Simulation summary

Calculations on MgO in Fm-3m with r2SCAN+rVV10 yield a shear elastic modulus of 138 GPa and a Young's modulus of elasticity of 326 GPa. Measurements on it find a shear modulus of 130.3 GPa (rock salt, single crystal, 300 K, Brillouin light scattering with XRD) and a Young's modulus of 332 GPa (polycrystal).